Computed values

| formula | space group | system | method | remark | result | experimental value |
|---|---|---|---|---|---|---|
| ordered In<sub>0.5</sub>GaAl<sub>0.5</sub>O<sub>3</sub> | R3 | - | PBE | - | effective mass of electrons 0.24 m_e | - |
| FeS<sub>2</sub>Se<sub>2</sub>Zr<sub>2</sub> | Cm | (001) biaxial strain, ε = -0.5% | PBE | - | max. atomic spin moment m<sub>s</sub> 2.221 μ_B; energy difference ΔE with respect to the unstrained lattice 0.441 meV atom⁻¹; average in-plane stress (σ<sub>xx</sub> + σ<sub>yy</sub>)/2 (tensile > 0) -0.596 GPa | - |
| cubic AlAs | - | (001) biaxial strain, ε = -2% | r²SCAN | - | energy difference ΔE with respect to the unstrained lattice 7.262 meV atom⁻¹; average in-plane stress (σ<sub>xx</sub> + σ<sub>yy</sub>)/2 (tensile > 0) -2.568 GPa | - |
| ordered GaTe<sub>0.5</sub>Se<sub>0.5</sub> | R3m | (0001) biaxial strain, ε = -1% | MACE-MPA-0+D3(BJ) (machine-learned potential) | - | frequency of the lowest Γ-point optical mode (negative values denote imaginary frequencies) 51.63 1/cm | - |
| Ta5NbSb2 | P-4m2 | -2% biaxial strain in the (001) plane | PET-OMAD-S (machine-learned potential) | - | energy difference ΔE with respect to the unstrained lattice 18.40 meV atom⁻¹; average in-plane stress (σ<sub>xx</sub> + σ<sub>yy</sub>)/2 (tensile > 0) -8.453 GPa | - |
| Fe<sub>3</sub>Pd<sub>4</sub>Pt | I4/mmm | - | EAM (force field) | without LO-TO splitting | top zone-centre optical mode 238 1/cm | - |
| Ru2Co5Ge2Si2 | P3m1 | - | WC | doubtful: it includes the strain energy of another functional's geometry | enthalpy of formation -0.2 eV atom⁻¹ | - |
| PdSbI | Pca21 | - | PBE+D3(BJ) | - | maximum distance from I to its first-shell neighbors 3.096 angstrom | - |
| Cu10Hg2Sb4S13 | I-42m | -2% biaxial strain in the (001) plane | LDA | doubtful: the gap is so narrow that the bands may be crossed or inverted | calculated minimum direct band gap 0.186 eV | - |
| ordered W<sub>0.5</sub>Mo<sub>0.5</sub>S<sub>1.75</sub>Se<sub>0.25</sub> | P3m1 | - | HSE06@PBE | - | calculated minimum direct band gap 2.029 eV | - |
| NbCo2 | Fd-3m | - | PBEsol | - | mean density of states in a window of roughly ±0.2 eV centred on E<sub>F</sub> 1.552 states/eV per atom | - |
| RuCo2NiSi8 | Cmmm | +2% biaxial strain in the (001) plane | LDA | - | mean density of states in a window of roughly ±0.4 eV centred on E<sub>F</sub> 0.356 states/eV per atom | - |
| 3C-SiC | F-43m | - | AM05 | - | enthalpy of formation -0.3 eV atom⁻¹ | formation enthalpy -65.3 kJ/mol, or -0.338 eV/atom (β, cubic, 298 K) |
| B4 MgO | - | -2.4% axial strain in the [1-100] direction | GW (G₀W₀@LDA) | - | calculated electronic band gap 6.1 eV | unstrained MgO (phase not stated): band gap 7.8 eV (bulk value, approximate) |
| ordered GaSb<sub>0.5</sub>As<sub>0.5</sub> | P3m1 | P3m1 site ordering, fraction of unlike pairs = 12% | PBEsol | - | mass density 5.455 g cm⁻³; average nearest-neighbor distance 2.524 angstrom; a-axis length 4.154 angstrom; c-axis lattice parameter 27.39 angstrom | - |
| beta-N<sub>4</sub>Sn<sub>3</sub> | P6<sub>3</sub>/m | -3% axial strain in the [0001] direction | PBE0@PBE | - | calculated electronic band gap 2.0 eV | unstrained N4Sn3 (γ, spinel, Fd-3m): band gap 1.6 eV (direct, approximate) |
| GeSi<sub>5</sub> | Imm2 | - | PBE | - | enthalpy of formation 0.0 eV atom⁻¹ | - |
| Mn<sub>5</sub>S<sub>8</sub> | C2/m | - | PBEsol | doubtful | max. atomic spin moment m<sub>s</sub> 1.970 μ_B | - |
| SnPbGe2 | P-4m2 | -3% uniaxial strain along [001] | PET-OMAD-S (machine-learned potential) | - | V/N 30 Å3/atom | - |
| S<sub>5</sub>SeZn<sub>6</sub> | P3m1 | (0001) biaxial strain, ε = +0.75% | PBEsol | - | effective mass of electrons 0.15 m_e | - |
| GaN<sub>4</sub>Sc<sub>2</sub>Y | P4/mmm | (001) biaxial strain, ε = -1.5% | PBE | - | lattice strain perpendicular to the (001) planes 1.082 % | - |
| ordered Si<sub>0.5</sub>Ge<sub>0.5</sub> | Amm2 | (100) biaxial strain, ε = -1.2% | Tersoff (force field) | - | V/N 21 Å3/atom | - |
| SnSi4C5 | R3m | +3% biaxial strain in the (0001) plane | LAK | - | harmonic mean of the directional hole effective masses 0.644 m_e; energy difference ΔE with respect to the unstrained lattice 30.55 meV atom⁻¹; average in-plane stress (σ<sub>xx</sub> + σ<sub>yy</sub>)/2 (tensile > 0) 13.48 GPa | - |
| GeSiO4 | Cmmm | +2% uniaxial strain along [010] | PBE | - | V/N 9 Å3/atom | - |
| Ga2Hf3C4P | R3m | - | PBE | doubtful: it includes the strain energy of another functional's geometry | enthalpy of formation -0.2 eV atom⁻¹ | - |
| Ge2HfZrO6 | R3m | - | SevenNet-0 (machine-learned potential) | - | single-crystal elastic constant C44 30.86 GPa; ν<sub>H</sub> 0.327; isotropic aggregate V<sub>P</sub> 4.998 km s⁻¹; polycrystalline transverse sound velocity 2.536 km s⁻¹; Debye temperature derived from elastic moduli 346.4 K | - |
| ordered Sn<sub>0.625</sub>Ge<sub>0.375</sub>O | Cm | - | rev-vdW-DF2 | - | enthalpy of formation -1.3 eV atom⁻¹ | - |
| O<sub>10</sub>SbTa<sub>3</sub> | P4mm | - | PET-MAD-S 1.6 (machine-learned potential) | - | V/N 19 Å3/atom | - |
| WSSe | - | sheet | PBEsol | doubtful: it includes the strain energy of another functional's geometry | enthalpy of formation -0.6 eV atom⁻¹ | - |
| InGaPSb | Pmm2 | -2.4% biaxial strain in the (100) plane | r²SCAN | - | V/N 26 Å3/atom | - |
| zincblende ClCu | F-43m | - | SevenNet-0 (machine-learned potential) | - | isotropic aggregate V<sub>P</sub> 4.312 km s⁻¹; polycrystalline transverse sound velocity 1.704 km s⁻¹; Debye temperature derived from elastic moduli 212.4 K | longitudinal speed of sound 3.512 km/s (zincblende, Hill average from single-crystal stiffnesses, ultrasonic pulse), transverse speed of sound 1.456 km/s (zincblende, Hill average from single-crystal stiffnesses, ultrasonic pulse), Debye temperature 179 K |
| Co3NiHf4 | Im-3m | - | PBE | - | enthalpy of formation -0.4 eV atom⁻¹ | - |